DFT results

Al2 B2 Mo1 Nb3 in P3m1 | MS-B86bl | ΔHf: -0.40 eV per atom
Pd1 Pt1 Si2 in P21/m, -1% biaxial strain parallel to (100) | DFT (PBEsol) | mean atomic volume: 14.6 Å³/atom
Ti2MoNi in P4/mmm | DFT (PBEsol) | elastic stiffness c13: 112.9 GPa | elastic stiffness c33: 285.6 GPa | elastic stiffness c44: 40.19 GPa | VRH Poisson's ratio: 0.371 | polycrystalline P-wave velocity: 5.747 km s⁻¹ | vt (polycrystal): 2.600 km s⁻¹
ZrSe2 in R-3m | vdW-DF2 | ΔHf: -1.38 eV per atom
HfSn2TiS8 in C2/m, +3.6% biaxial strain in the (001) plane, other dimensions held | HSE06 hybrid DFT | theoretical min. direct gap: 0.734 eV | E_strain: 18.36 meV atom⁻¹ | average in-plane stress (tensile positive): 3.555 GPa
In2Se (indium(I) selenide) in C2/m, -1.2% biaxial strain parallel to (100) | DFT (PBEsol) | N(E) within ~0.2 eV of EF: 0.206 states/eV per atom | E_strain: 1.131 meV atom⁻¹ | average in-plane stress (tensile positive): -0.469 GPa
SiGe3N4O2 in P1, +3% biaxial strain in the (001) plane | DFT (PBEsol) (remark: doubtful: two programs disagree under PBEsol) | E_strain: 16.20 meV atom⁻¹
Sr2CaMgCu4P4 in C2/m | BEEF-vdW | N(E) within ~0.4 eV of EF: 0.122 states/eV per atom
Ag8 Ta1 Zr1 in Cmmm | r2SCAN-L | N(E) within ~0.2 eV of EF: 0.637 states/eV per atom
Ba2 Br2 F1 H1 in P-4m2 | DFT (PBEsol) (remark: without LO-TO splitting) | ω_max(Γ): 804 cm⁻¹
Br2 Cl1 Cs2 I1 Ni1 in Pm | r2SCAN meta-GGA | mean atomic volume: 42.2 Å³/atom
SrNb2O6 (strontium metaniobate) in Pbcn | MACE-MPA-0 (machine-learned potential) | bulk modulus K: 85 GPa
Cd5Hg2Se7 in R3m | DFT (PBEsol) | mean atomic volume: 28.5 Å³/atom
Ag1 S8 Sc5 in F-43m, -1% biaxial strain parallel to (111) | DFT (PBEsol) | E_strain: 1.576 meV atom⁻¹ | average in-plane stress (tensile positive): -1.120 GPa
Co1 Ni3 Ru6 in P4mm, (001) in-plane biaxial strain of -3.6%, no out-of-plane cell relaxation | SOGGA (remark: doubtful) | largest local spin magnetic moment μ_spin: 0.587 μ_B
Br1 Cu1 I1 Tl1 in P3m1 | WC (remark: doubtful: it includes the strain energy of another functional's geometry) | ΔHf: -0.47 eV per atom
AuZnAs in P63mc | PET-OMat-S (machine-learned potential) | lowest zone-centre optic mode frequency (negative when imaginary): 28.73 cm⁻¹
Cu3 Fe6 Ni2 Pd1 in P4/mmm, -1.5% biaxial strain parallel to (001) | DFT (PBEsol) | net magnetic moment μ: 1.43 μB/atom
In2 La1 Pd1 Pt1 in P4/nmm, +1.5% shear deformation between [110] and [001] | DFT (PBEsol) | average distance from each atom to its closest neighbor: 2.787 angstrom | d_min(Pt–first shell): 2.665 angstrom | longest Pt–X distance (X = first-shell neighbor): 2.801 angstrom
Bi1 Cr1 Sb1 in C2/m, with the lattice vectors of MoSbBi | r2SCAN+rVV10 | average distance from each atom to its closest neighbor: 2.781 angstrom | average distance from the Cr site to its 13 nearest neighbors: 2.859 angstrom
Au1 Ga1 Sc1 in Imm2 | r2SCAN meta-GGA | theoretical density: 9.400 g/cm3 | average distance from each atom to its closest neighbor: 2.683 angstrom | length of lattice vector a: 4.391 angstrom | unit-cell parameter b: 6.597 angstrom | c-axis lattice parameter: 7.602 angstrom | minimum Au–neighbor distance d_min: 2.547 angstrom
PdTe (palladium monotelluride) in Fm-3m, +1.5% biaxial strain parallel to (001) | optB88-vdW (remark: without LO-TO splitting) | ω_max(Γ): 142 cm⁻¹
Pd6 Sc1 Sn2 in P-62m | PET-MAD-S 1.6 (machine-learned potential) | mean atomic volume: 16.9 Å³/atom
Al5 Rh1 Ti4 in P4/mmm | r2SCAN+SOC | mean atomic volume: 15.6 Å³/atom
Ag5 Ni4 in I4/mmm | PBEsol+DMFT | largest lasting magnetic moment of any d shell in the paramagnetic regime: 0.402 μ_B | maximum short-time (τ = 0) d-shell moment: 1.014 μ_B | ratio of the quasiparticle effective mass to the band mass: 2.705
Sn3Si3N8 in Pm | PET-OMAD-S (machine-learned potential) | ΔHf: -0.41 eV per atom
As1 S2 in P-3m1 | r2SCAN+D3(BJ) | bulk modulus K: 43 GPa
Al4 Co5 Cu1 in P4/mmm, P = 2.5 GPa | PBEsol+SOC | theoretical energy gap: 0.00 eV
Mo1 Ta4 in I4/m | PET-OMat-S (machine-learned potential) | lowest zone-centre optic mode frequency (negative when imaginary): 107.5 cm⁻¹
Co3 Fe2 Pt1 Re4 in P4mm | r2SCAN-L (remark: doubtful: it includes the strain energy of another functional's geometry) | ΔHf: 0.18 eV per atom
C5N4 in R3c | r2SCAN+D3(BJ) (remark: doubtful) | hole effective mass mh* harmonically averaged over directions: 2.916 mₑ
Li2TiF6 (lithium hexafluorotitanate) in P42/mnm, +1.6% biaxial strain parallel to (100) | DFT (PBEsol) | mean atomic volume: 10.8 Å³/atom [measured: unstrained Li2TiF6 (P42/mnm): volume = 10.64 Å³/atom (diffraction)]